{"compound": "orthorhombic Ba2YInSe5", "space_group": "Cmc21", "method": "revPBE+D3", "lattice constant a [Å]": 4.242, "lattice constant b [Å]": 18.562, "lattice constant c [Å]": 13.218, "observed": "a = 4.252, b = 18.74, c = 13.271 Å (153 K, diffraction, on the paper's own axes)"}
{"compound": "cubic Cu3CdTi4O12", "space_group": "Im-3", "method": "DFT-r2SCAN", "spin moment of Cu [μB]": 0.64}
{"compound": "CaPtO3", "space_group": "Cmcm", "method": "revPBE", "elastic constant C33 [GPa]": 278, "elastic constant C44 [GPa]": 54.2, "elastic constant C66 [GPa]": 61.5}
{"compound": "Y-124 (Ba2YCu4O8)", "method": "vdW-DF-cx", "bulk modulus [GPa]": 121, "observed": "bulk modulus = 120 GPa (adiabatic)"}